2H-Ge ((0001) biaxial strain, ε = -3%) was studied in PET-OMat-S (machine-learned potential) (remark: without LO-TO splitting), where its ω_max(Γ) equals 296 cm^-1. When unstrained Ge (4-layer polytype, P63/mmc) is measured, the highest zone-centre phonon is 299 cm⁻¹ (powder, Raman).